{"compound": "AuAg3", "space_group": "Cmmm", "system": "+2.4% shear strain between [010] and [100]", "method": "LDA", "mean nearest-neighbour distance [Å]": 2.817, "shortest Au nearest-neighbour distance [Å]": 2.817, "first-shell Au bond distance (max.) [Å]": 2.865}
{"compound": "Cu2ZnTiSe4", "space_group": "I-42m", "method": "PBEsol", "hole effective mass (harmonic mean over directions) [m0]": 1.722}
{"compound": "TaSSe", "space_group": "R3m", "method": "r2SCAN", "remark": "doubtful: it includes the strain energy of another functional's geometry", "ΔE_f [eV per atom]": -1.07}
{"compound": "P2-sodium cobalt oxide", "method": "PBEsol", "ΔE_f [eV per atom]": -1.39}
{"compound": "Mg2Cd2S3Se", "space_group": "Cmmm", "system": "-1% biaxial strain in the (010) plane", "method": "PBEsol+D3(BJ)", "volume [Å³/atom]": 18.6}
{"compound": "W2Mo2S7Se", "space_group": "Pm", "method": "r²SCAN+D3(BJ)", "ΔE_f [eV per atom]": -0.98}
{"compound": "In2AlGaO6", "space_group": "R3", "system": "at 9 GPa", "method": "PBEsol", "volume [Å³/atom]": 10.2}
{"compound": "CuPTe2", "space_group": "R-3m", "method": "PET-OMat-S (machine-learned potential)", "Voigt–Reuss–Hill shear modulus [GPa]": 29.59, "Young's modulus E in the Hill approximation [GPa]": 77.55, "single-crystal elastic constant C11 [GPa]": 111.7, "single-crystal elastic constant C12 [GPa]": 49.65, "single-crystal elastic constant C13 [GPa]": 53.32, "single-crystal elastic constant C33 [GPa]": 82.76}
{"compound": "BaCaTi2O6", "space_group": "Fm-3m", "system": "on the lattice of BaSrTi2O6", "method": "PBE", "m_e* [m0]": 0.56}
{"compound": "Li2SrGa2", "space_group": "I4/mmm", "system": "+3% biaxial strain in the (001) plane", "method": "PET-OMat-S (machine-learned potential)", "strain energy E_s [meV per atom]": 6.934, "mean in-plane stress σ_∥ (positive = tensile) [GPa]": 1.618}
{"compound": "B3N2As", "space_group": "P63/mmc", "system": "on the lattice of B3N2P", "method": "rVV10", "mean nearest-neighbour distance [Å]": 1.622, "mean distance between the arsenic site and the 3 closest atoms [Å]": 1.622}
{"compound": "orthorhombic perovskite barium metaplumbate", "method": "LAK", "computed VBM–CBM gap [eV]": 0.46}
{"compound": "SnPbGeSiO8", "space_group": "P2", "method": "HSEsol", "computed smallest valence-to-conduction band gap at the same k-point [eV]": 2.554}
{"compound": "TlI (thallium iodide)", "system": "two-dimensional crystal, +2% biaxial strain in its plane", "method": "PBEsol", "m_e* [m0]": 0.24}
{"compound": "In2Ga6TeSe7", "space_group": "P3m1", "system": "+3.6% shear strain between [1-100] and [0001]", "method": "LDA", "computed VBM–CBM gap [eV]": 0.34}
{"compound": "Sr2SBr2", "space_group": "Ibam", "method": "PBE", "crystal density [g/cm^3]": 3.330, "mean nearest-neighbour distance [Å]": 2.946, "a-axis length [Å]": 7.946, "b-axis lattice constant [Å]": 11.62, "cell parameter along the c axis [Å]": 7.932, "mean distance between the bromine site and the 3 closest atoms [Å]": 3.140}
{"compound": "Na2LaYO4", "space_group": "C2/m", "method": "r2SCAN", "remark": "doubtful", "m_e* [m0]": 0.52}
{"compound": "TiNbAl2", "space_group": "P4/mmm", "method": "PET-OMat-S (machine-learned potential)", "Voigt–Reuss–Hill shear modulus [GPa]": 57.38, "Young's modulus E in the Hill approximation [GPa]": 149.2, "single-crystal elastic constant C11 [GPa]": 246.1, "single-crystal elastic constant C12 [GPa]": 46.43, "single-crystal elastic constant C13 [GPa]": 94.00, "single-crystal elastic constant C33 [GPa]": 162.5}
{"compound": "ordered GeS0.5Se0.5", "system": "two-dimensional crystal, +2% biaxial strain in its plane", "method": "LDA", "E_vac − E_VBM [eV]": 4.83}
{"compound": "ordered InTe0.5Se0.5", "system": "two-dimensional crystal, +1% uniaxial strain in its plane, at right angles to a shortest lattice vector", "method": "r2SCAN", "remark": "doubtful", "electron affinity (EA) [eV]": 4.12}
{"compound": "InGaAsSb", "space_group": "Pmm2", "method": "MACE-MPA-0 (machine-learned potential)", "Voigt–Reuss–Hill shear modulus [GPa]": 21.85, "Young's modulus E in the Hill approximation [GPa]": 56.80, "Hill-averaged Poisson ratio": 0.300, "Vickers hardness H_V from an empirical formula [GPa]": 3.299, "v_L (polycrystal) [km s⁻¹]": 3.794, "polycrystalline transverse sound velocity [km s⁻¹]": 2.028}
{"compound": "Heusler MnPd2Sb", "system": "+0.8% uniaxial strain along [001]", "method": "LDA (VWN)", "net magnetization [μB per atom]": 1.05, "experimental value": "unstrained MnPd2Sb (Fm-3m): net moment 1.1 μB/atom"}
{"compound": "diamond (carbon)", "system": "-1% biaxial strain in the (001) plane", "method": "GFN1-xTB (tight binding)", "volume [Å³/atom]": 5.5, "experimental value": "unstrained C (Fd-3m): volume 5.67 Å³/atom (323 K, diffraction)"}
{"compound": "ZrSi4C5", "space_group": "P3m1", "method": "HSE06@PBE", "computed smallest valence-to-conduction band gap at the same k-point [eV]": 1.373}
{"compound": "stannite Cu2HgSnSe4", "system": "+4.5% uniaxial strain along [001]", "method": "r²SCAN0", "computed smallest valence-to-conduction band gap at the same k-point [eV]": 1.088, "experimental value": "unstrained Cu2HgSnSe4 (stannite, I-42m): band gap 0.17 eV (300 K, direct)"}
{"compound": "Cu2InAlO4", "space_group": "P-6m2", "system": "-1% uniaxial strain along [0001]", "method": "BLYP+D3(BJ)", "computed VBM–CBM gap [eV]": 0.71}
{"compound": "PtPd3Ge2Si2", "space_group": "Pm", "method": "r2SCAN", "shortest Pt nearest-neighbour distance [Å]": 2.406, "first-shell Pt bond distance (max.) [Å]": 2.967}
{"compound": "HgGeO3", "space_group": "R32", "method": "PBEsol", "remark": "doubtful", "mean density of states in a window of roughly ±0.2 eV centred on E_F [states/eV per atom]": 0.036}
{"compound": "delta-molybdenum mononitride", "space_group": "P63mc", "system": "+2% biaxial strain in the (0001) plane", "method": "LDA", "mean density of states in a window of roughly ±0.4 eV centred on E_F [states/eV per atom]": 0.384, "strain energy E_s [meV per atom]": 14.87, "mean in-plane stress σ_∥ (positive = tensile) [GPa]": 11.93}
{"compound": "InGaAl2N4", "space_group": "Cm", "system": "+1.6% biaxial strain in the (001) plane, other dimensions held", "method": "PBE", "mean nearest-neighbour distance [Å]": 1.964, "shortest Al nearest-neighbour distance [Å]": 1.902, "first-shell Al bond distance (max.) [Å]": 2.007}
{"compound": "2H-tungsten diselenide", "space_group": "P63/mmc", "system": "-3.6% biaxial strain in the (0001) plane", "method": "optB88-vdW", "strain energy E_s [meV per atom]": 40.23, "mean in-plane stress σ_∥ (positive = tensile) [GPa]": -8.831}
{"compound": "Sr2TiPbO6", "space_group": "P4/mmm", "method": "MACE-MPA-0 (machine-learned potential)", "ΔE_f [eV per atom]": -2.49}